formula	symmetry	system	observed	method	remark	result
SrSc₄Ni₅	P4/mmm	-	-	HSE	doubtful: it includes the strain energy of another functional's geometry	heat of formation -0.36 eV per atom
CaZnCdTeO₆	R3	-	-	GGA-PBEsol	-	mean electronic dielectric constant ε∞ 4.333; direction-averaged n(0) 2.082
chalcopyrite CuBS₂	-	Cd(Cu) center, substituted fraction x = 1/10	CuBS2 (I-42d): optical gap 3.61 eV (at an unstated temperature, by diffuse reflectance, on a powder)	r²SCAN	-	computed widest DOS gap near the Fermi level EF 1.842 eV; computed HOMO-LUMO energy gap ΔEHL 0.000 eV
Ge₃Si₇C₂	P3m1	Sb(Ge) center (next to 1 Ge and 3 Si), substituted fraction x = 1/12	-	GGA-PBEsol	-	ΔE_sub 1.09 eV
Mn₂Cr₃GaS₈	R-3m	neutral Cr(S) center (next to 2 Cr, 1 Ga and 1 Mn), calculated in a cell of 28 atoms	-	GGA-PBEsol	-	net magnetic moment of the simulation cell (spin only) 0.000 Bohr magnetons; maximum site-projected spin moment 3.954 Bohr magnetons
delafossite AgAlO2	R-3m	Ir substituting for Al, 1 in 7	undoped AgAlO2 (R-3m): optical gap 3.6 eV (powder, diffuse reflectance)	ωB97X	-	computed widest DOS gap near the Fermi level EF 7.211 eV; computed HOMO-LUMO energy gap ΔEHL 7.211 eV
BaMgGe(110) surface	P2₁3	d_slab = 5.1 Å	-	GGA-PBEsol	-	ionization potential (IP) 2.59 eV
Pt₃Au	Pm-3m	-	-	MACE-MPA-0 (machine-learned potential)	-	bulk elastic modulus 209 GPa
In₇AlAs₈	Pmm2	neutral As(In) center (site 3 of 5), pure-element reservoirs, 32-atom supercell	-	r²SCAN	-	defect formation enthalpy ΔHf 2.03 eV
ZnWO₄(010) surface	P2₁/c	d_slab = 7.0 Å	-	HSE	-	surface formation energy 0.40 J m⁻²
Hf2Rh2In	P4/mbm	-	-	HSE	doubtful: it includes the strain energy of another functional's geometry	heat of formation -0.89 eV per atom
Rh₅Cu	P4/mmm	-	-	HSE	-	D(E) averaged from about 0.2 eV below to about 0.2 eV above EF 0.879 states/eV per atom
In₃GaS₆	P1	-	-	HSE03	-	median photon energy of the optical transitions 6.554 eV
YZnGa₃(100) surface	I4mm	d_slab = 6.2 Å	-	HSE	doubtful: it includes the strain energy of another functional's geometry	surface formation energy 0.87 J m⁻²
VMo₂(010) surface	P2₁/m	d_slab = 10.9 Å	-	r²SCAN+SOC	doubtful: it includes the strain energy of another functional's geometry	surface formation energy 3.03 J m⁻²
Pb4O2SBr2	C2/m	sheet, 1 layer	-	vdW-DF-cx	-	computed lowest direct band-gap energy E_dir 2.081 eV
ZrGe₄SiN₈	R3m	-	-	DD-r²SCANH	-	computed widest DOS gap near the Fermi level EF 2.766 eV; computed HOMO-LUMO energy gap ΔEHL 2.766 eV
Nb₃B₂(101) surface	P4/mbm	d_slab = 7.2 Å	Nb3B2 (P4/mbm): work function 3.3 eV (thermionic emission)	r²SCAN+SOC	-	work function Φ 3.68 eV
SrPdMnGe₂(100) surface	I-4m2	d_slab = 8.5 Å	-	HISS	-	D(E) averaged from about 0.2 eV below to about 0.2 eV above EF 0.347 states/eV per atom; spin polarisation near the Fermi level 28.53 %; maximum site-projected spin moment 4.176 Bohr magnetons
Ca₂MoN₃	P-1	-	-	vdW-DF-C09	doubtful	directional harmonic mean hole mass ⟨1/mh*⟩⁻¹ 1.448 m_0
pyrite-type ZnO₂	-	In(Zn) center, substituted fraction x = 1/16	-	HSE	-	lattice parameter a 4.914 angstrom; mean distance between the dopant and its 6 nearest neighbours 2.166 angstrom; per-atom volume change ΔV/V0 1.733 %
Cd₄SnS₄Se	Cm	neutral V(Cd) center (site 4 of 4), pure-element reservoirs, 30-atom supercell	-	HSE	doubtful: it includes the strain energy of another functional's geometry	defect formation enthalpy ΔHf 1.16 eV
Mg3SSe2	Cc	(010) surface, 18.6 Å film	-	MACE-MPA-0 (machine-learned potential)	-	surface formation energy 0.50 J m⁻²
IrRh₂Al₃(101) surface	P4/mmm	d_slab = 11.3 Å	-	r²SCAN+SOC	-	computed Eg 0.00 eV
LaCrO₄	P2₁/c	Cl(O) center (site 1 of 4), substituted fraction x = 1/16	-	HSE12	-	computed HOMO-LUMO energy gap ΔEHL 2.732 eV; net magnetic moment of the simulation cell (spin only) 5 Bohr magnetons; maximum site-projected spin moment 1.635 Bohr magnetons
Ga₅P₂As₂Sb	C2	-	-	HSE	-	computed lowest direct band-gap energy E_dir 1.740 eV; directional harmonic mean hole mass ⟨1/mh*⟩⁻¹ 0.206 m_0
IrNi₄	I4/m	-	-	LDA	doubtful: the smearing may have much effect on the result	net magnetic moment μ 0.00 μB/atom
TiRhSi	Pnma	-	-	vdW-DF-cx	-	D(E) averaged from about 0.4 eV below to about 0.4 eV above EF 0.737 states/eV per atom
CrTi₂Ge₂	P4/mbm	Zr(Ti) center, substituted fraction x = 1/12	-	GGA-PBEsol	-	D(E) averaged from about 0.4 eV below to about 0.4 eV above EF 0.617 states/eV per atom
Ti₅Rh₄Pt	P4/mmm	-	-	GGA-PBEsol	-	D(E) averaged from about 0.2 eV below to about 0.2 eV above EF 1.150 states/eV per atom; Hill-averaged shear modulus GH 54.15 GPa; VRH Young's modulus 149.5 GPa; elastic tensor component C11 282.8 GPa; elastic tensor component C12 141.8 GPa; elastic tensor component C13 188.7 GPa
ScCoCuIn(110) surface	F-43m	d_slab = 6.6 Å	-	GGA-PBEsol	-	computed Eg 0.00 eV
Hf₂TaMoSi₂(100) surface	Pmn2₁	d_slab = 5.3 Å	-	HSE	-	D(E) averaged from about 0.2 eV below to about 0.2 eV above EF 0.598 states/eV per atom